Calculated properties

GePo (No. 198); HSE06 with spin-orbit coupling; excess of the least direct gap over the band gap by HSE06 with spin-orbit coupling 0.24 eV; narrowing of HSE06's band gap by spin-orbit coupling 0.44 eV
ThMnB₄ (thorium manganese boride) (No. 55); r²SCAN; density 8.46 g/cm³; energy above competing phases 9 meV/atom; cohesive energy 6.21 eV/atom; states at Fermi level 0.32 per eV per atom
Cr₂RuB₁₂ (chromium ruthenium boride) (No. 58); r²SCAN; volume 7.6 Å³ per atom
Rb2CdSiTe2Se2 (Fmm2); r²SCANh, of the electrons alone, at long wavelengths; birefringence 0.407; refractive index 2.222
Ca3Y2As3 (P63/mcm); r²SCAN; ratio of the second-greatest to the greatest of the three principal plasma energies 0.55; share of sunlight that a flat surface absorbs 64 %; transmittance of daylight through a film 10 nm thick 40 %; plasmonic quality −ε1/ε2 at 555 nm 0.00; reflectance at 555 nm 36 %; contrast of the reflectance between polarisations at 555 nm 1 points
Hf3TaV3C3Cl8 (P3m1); r²SCAN; energy of formation -1.48 eV per atom
Ta₃CN (No. 160); PBEsol; shear modulus 139 GPa; Young's modulus 362 GPa
Pb₄Se₃S (No. 221); r²SCAN+rVV10; shear modulus 31 GPa; Young's modulus 79 GPa
Ca₃HgTi₄O₁₂ (calcium mercury titanium oxide) (No. 11), gap: own, wavelength: 589, thickness: 500; r²SCAN with independent particles and r²SCANh's gap, at 589 nm; refractive index at 589 nm, if that lies below the direct gap 2.44; birefringence at 589 nm, if that lies below the direct gap 0.042
ZrS₂ (zirconium sulfide) (No. 164); G0W0 from r²SCAN (with r²SCAN's spin-orbit coupling added); calculated least direct gap by G0W0 with spin-orbit coupling 2.55 eV; calculated excess of the least direct gap over the band gap by G0W0 with spin-orbit coupling 0.79 eV
TiWC2 (R-3m); PBEsol; net moment 0.00 μB per atom
Ca₆FeN₅ (calcium iron nitride) (No. 57), (112)-oriented surface; r²SCAN; surface energy 0.84 J/m²
MgCd2S3 (Cmc21); a photodiode's simulation (drift-diffusion, with HSE06's gap and AMSET on r²SCAN's bands); photodiode bandwidth 7.21 GHz; bandwidth-efficiency product 7.21 GHz; saturation current density 295.3 A/cm²; quantum efficiency at 248 nm 100 %
orthorhombic perovskite AgNbO₃ (No. 57); r²SCAN; bulk modulus 147 GPa
CdCN₂ (No. 166); AMSET (on r²SCAN's bands); mobility of electrons in the photodiode 18.6 cm²/(V s); mobility of holes in the photodiode 10.3 cm²/(V s)
Co₃AlO₆ (cobalt aluminum oxide) (No. 7); DD-r²SCANH; calculated band gap 3.10 eV
RbSr₁₀SnSb₉ (rubidium strontium tin antimonide) (No. 45); r²SCAN+rVV10; volume 34.5 Å³ per atom
orthorhombic CrB, spin-orbit: if heavy; phonons alone in r²SCAN, at 300 K; phonon-limited resistivity at 300 K in r2SCAN, with any correction for spin-orbit coupling 13.56 μΩ cm; mean free path of electrons at 300 K in r2SCAN, with any correction for spin-orbit coupling 5.8 nm
cubic perovskite CsMgF₃; r²SCAN; calculated band gap 7.99 eV
Sc₁₅Ru₂₀In₄Ga intermetallic (No. 87); r²SCAN (remark: the magnetic order is undecided); largest atomic moment 0.21 μB; magnetisation 0.06 T; size of the spin polarisation at Fermi level 27 %; lead of parallel spins over the best other order 2 meV per magnetic atom
NaGeTaO₅ (No. 15); the Bethe-Salpeter equation (on r²SCAN's bands); binding energy of the lowest singlet exciton by the Bethe-Salpeter equation 0.851 eV; height of the first bright exciton above the lowest singlet 214 meV; separation of the lowest singlet from the first that isn't dark 214 meV; total oscillator strength of the first bright exciton 1.26 per nm³; best-polarised oscillator strength of the first bright exciton 3.8 per nm³; height of the lowest singlet exciton above the lowest triplet 213.2 meV
InMoS2 (R-3m); r²SCAN+rVV10; energy of formation -0.71 eV per atom
Ca₄LaBiTe₄ (calcium lanthanum bismuth telluride) (No. 87); r²SCAN; shear modulus 26 GPa; Young's modulus 65 GPa
SrIr₂O₆ (strontium iridium oxide) (No. 162); r²SCAN (remark: the magnetic order is undecided); largest atomic moment 0.72 μB; magnetisation 0.00 T
Rb₂Sn₂O₃ (rubidium tin oxide) (No. 166), wavelength: 580, thickness: 600, diameter: 10, bias: 0.5, gap: G0W0, bands: semilocal; G0W0 from r²SCAN, with r²SCAN's spin-orbit correction; calculated band gap in the photodiode 2.33 eV
SrSnAs₂ (strontium tin arsenide) (No. 122); HSE06+D3; volume 28.1 Å³ per atom
BeB₂C₂ (No. 59); HSE06; calculated band gap 1.10 eV
CdI2-type HfS₂, start: r²SCAN; GW (G0W0 from r²SCAN); calculated band gap 1.90 eV [experiment: band gap 2.0 eV (1T layered)]
Ni₄SiO₇ (No. 173); r²SCAN+U; bulk modulus 164 GPa
Sc₃S₄ (scandium sulfide) (No. 139); r²SCAN; width of the clear window above the lowest plasmon 0.04 eV; width of the hyperbolic range of photon energy 0.16 eV; chroma C* 13; lightness L* 54; redness a* -11; yellowness b* -7
Mg₇Sn₂Sb₂ (magnesium tin antimonide) (No. 227), temperature: 300, bands: hse06, carriers: electrons, doping: 19; perturbation theory (r²SCAN); electronic permittivity, as AMSET was given it 12.2
Ni₅SbTe₂ (No. 139), (001)-oriented surface, spin polarisation off; r²SCAN+rVV10; work function 4.38 eV